{"compound": "Fe9Si12B3O40NH8", "space_group": "Cm", "method": "r2SCAN+U+rVV10", "mean atomic volume [Å³/atom]": 14.2}
{"compound": "Ca16YCu31O64", "space_group": "P-1", "method": "r2SCAN+U", "mean atomic volume [Å³/atom]": 11.1}
{"compound": "Bi7AlGeSi7O28", "space_group": "P1", "method": "B3LYP", "mean atomic volume [Å³/atom]": 13.8}
{"compound": "BaGdO2", "space_group": "R-3m", "method": "r2SCAN", "mean atomic volume [Å³/atom]": 17.4}
{"compound": "La2NiGeO6", "space_group": "R-3", "method": "r2SCAN+U", "mean atomic volume [Å³/atom]": 11.8}
{"compound": "NaLiMgTe2", "space_group": "P3m1", "method": "optB86b-vdW", "mean atomic volume [Å³/atom]": 27.9}
{"compound": "TaNb2WSe8", "space_group": "Imm2", "method": "vdW-DF-cx", "mean atomic volume [Å³/atom]": 20.7}
{"compound": "La2CdO2Se2", "space_group": "P42/nmc", "method": "r2SCAN", "mean atomic volume [Å³/atom]": 22.3}
{"compound": "Ba8La4Cu3O6N6", "space_group": "Immm", "method": "r2SCAN", "mean atomic volume [Å³/atom]": 19.9}
{"compound": "Sr2NdBiO6", "space_group": "P21/c", "experiment": "volume 15.40 Å³/atom (diffraction)", "method": "r2SCAN", "mean atomic volume [Å³/atom]": 15.6}
{"compound": "KNaTh2Mg4P4N2", "space_group": "P4mm", "method": "r2SCAN+rVV10", "mean atomic volume [Å³/atom]": 20.5}
{"compound": "sodium bismuth sulfide", "space_group": "C2/m", "method": "r2SCAN+rVV10", "mean atomic volume [Å³/atom]": 23.2}
{"compound": "Hf3Zr7TlC9Sb", "space_group": "P3m1", "method": "PBEsol", "mean atomic volume [Å³/atom]": 14.2}
{"compound": "Cs4PtSn9", "space_group": "Cmme", "method": "r2SCAN+rVV10", "mean atomic volume [Å³/atom]": 43.7}
{"compound": "CsZr2As3", "space_group": "R-3m", "method": "r2SCAN", "mean atomic volume [Å³/atom]": 26.2}
{"compound": "CaPt12Zn3", "space_group": "Im-3m", "method": "r2SCAN", "mean atomic volume [Å³/atom]": 15.3}